At the PBEsol level, the (100) surface of NdIrSi3 (I4mm) (8.4 Å film) shows a work function of 4.15 eV.
According to r²SCAN, an In5 Se1(010) slab (Cm) (3.8-Å-thick slab) (remark: doubtful: the cells may differ in a second way, such as a distortion that only some of them made, so their differences needn't come from the stated change) has a work function of 4.25 eV.
At the r²SCAN level, Cs2 Fe1 H6 Mg1 (P-3m1) shows a mean electron effective mass of 1.02 electron masses.
According to r²SCAN+D3(BJ)-ATM, Bi1 Sb3 Se4 Te2 (Cm) has a volume of 29.8 Å³ per atom.
At the HSE06 level, a K2 Nb1 O4 Rb1(100) slab (I-42m) (5.9-Å-thick slab) shows a computed smallest direct gap of 4.450 eV.
According to HSE06, a neutral Nb_Mo center (site 2 of 5) in C1 Mo5 N7 Nb3 (Pm) (32 atoms/cell) has a density of states within about 0.4 eV of the Fermi level of 0.226 states/eV per atom.
At the optB88-vdW level, a neutral Inᵢ center in In1 Ru1 Zr6 (R-3) (32 atoms/cell) shows a density of states within about 0.4 eV of the Fermi level of 1.012 states/eV per atom.
At the r²SCAN level, the (100) surface of Y2ZrSb3 (I4/mmm) (8.5 Å film) shows a work function of 3.85 eV.
According to MS0, a Se_Sb center in As3 Sb1 Si2 Zn2 (C2) (substituted fraction x = 1/4) (remark: doubtful: it includes the strain energy of another functional's geometry) has a substitution energy of 0.24 eV.
At the r²SCAN level, a neutral La-on-Co antisite in La2Ru3Co (R-3m) (24-atom cell) shows a density of states within about 0.4 eV of the Fermi level of 0.993 states/eV per atom, a spin polarisation near the Fermi level of -9.68 %, a net spin moment of the cell of 1.751 μB and a largest spin moment on one atom of 1.386 μB.
At the PBEsol level, W substituting for Zr in ZrNi2Si2 (I4/mmm) (1 in 5) shows a density of states within about 0.4 eV of the Fermi level of 0.571 states/eV per atom.
According to PBEsol, Rb3KNa2Bi2 (P3m1) has a computed gap between filled and empty levels of 0.000 eV.
At the PET-OMat-S+D3(BJ) (machine-learned potential) level, Cs2 H2 Pd1 (Pnnm) shows a volume of 31.8 Å³ per atom.
According to HISS, a Co1 Sn1 Ti1(100) slab (Pnma) (12.4-Å-thick slab) (remark: doubtful: it includes the strain energy of another functional's geometry) has a surface energy of 1.75 J/m².
At the PET-OMat-S (machine-learned potential) level, an Au6 Rh1 Zr2(100) slab (C2/m) (12.0-Å-thick slab) shows a surface energy of 1.08 J/m².
At the r²SCAN level, a Cl3 K2 Rb1(010) slab (Immm) (9.5-Å-thick slab) shows an ionization potential of 6.42 eV.
According to HSE06, a neutral Pt vacancy (next to 4 S and 2 Se) in Pt2S2SeTe (P2/m) (24-atom cell) has a density of states within about 0.4 eV of the Fermi level of 0.305 states/eV per atom.
According to r²SCAN, a Ge3 Se1 Sn2 Te4(11-20) slab (R3m) (8.7-Å-thick slab) has an electron affinity of 3.98 eV.
According to r²SCAN+rVV10+SOC, an Au1 C2 Cs1(110) slab (P4/mmm) (10.0-Å-thick slab) has a surface energy of 0.21 J/m².
At the PET-MAD-S 1.6 (machine-learned potential) level, Sc1 Zn4 Zr5 (P4/mmm) (remark: doubtful: it relaxed to a cell whose proportions differ from the given one's by over 8%) shows a bulk modulus of 93 GPa.
At the r²SCAN level, Si1 Sn1 (Pnnm) shows a formation energy of 0.12 eV per atom.
At the HSE06 level, a Mo8 Ta1 W2(110) slab (C2/m) (12.4-Å-thick slab) (remark: doubtful: it includes the strain energy of another functional's geometry) shows a surface energy of 3.61 J/m².
According to r²SCAN, a neutral Fe_Ti center in Al1 Fe1 Ni1 Ti1 (F-43m) (32 atoms/cell) has a mean outward shift of the defect site's first shell of neighbours of -0.032 Å and a largest shift of a host atom of 0.052 Å.
At the PBEsol level, Cd3 Sc6 Si1 Zn2 (Amm2) shows a density of states within about 0.4 eV of the Fermi level of 0.786 states/eV per atom and an energy of mixing from Sc6Zn5Si and Sc6Cd5Si in the Cmmm structure of 18.70 meV/atom.
According to HSE06, a Cl_P center (9-fold site) in Co6 Mg1 P4 (P-6m2) (substituted fraction x = 1/12) has a substitution energy of 5.33 eV.
According to HSE06, a Mo3 Nb1 W1(110) slab (I4mm) (4.5-Å-thick slab) has a computed band gap of 0.00 eV.
According to HSE06, a La_Y center (site 2 of 4) in Ba3 O9 Y4 (R3) (substituted fraction x = 1/8) has a computed widest gap near the Fermi level of 4.773 eV and a computed gap between filled and empty levels of 4.773 eV. In the lab, undoped Ba3 O9 Y4 (R3) shows a band gap of 5.59 eV (powder, diffuse reflectance).
At the optB88-vdW level, Ge4 Ir2 La1 Sr1 (Amm2) shows a computed band gap of 0.00 eV.
According to LDA, a Ta_Nb center in Nb1 O8 Ti1 W1 (Amm2) (substituted fraction x = 1/4) has a density of states within about 0.4 eV of the Fermi level of 0.514 states/eV per atom, a net spin moment of the cell of 0.005 μB and a largest spin moment on one atom of 0.001 μB.
According to r²SCAN, CaIr4Zn8 (I4/mmm) has a lattice constant a of 8.545 Å and a lattice constant c of 5.577 Å.
At the PBEsol level, a Mn1 Ni3(0001) slab (P6₃/mmc) (6.1-Å-thick slab) shows a largest spin moment on one atom of 3.436 μB.
At the BEEF-vdW level, Al6 Cu2 Ir1 Ru3 (P4/mmm) shows a density of states within about 0.4 eV of the Fermi level of 0.484 states/eV per atom.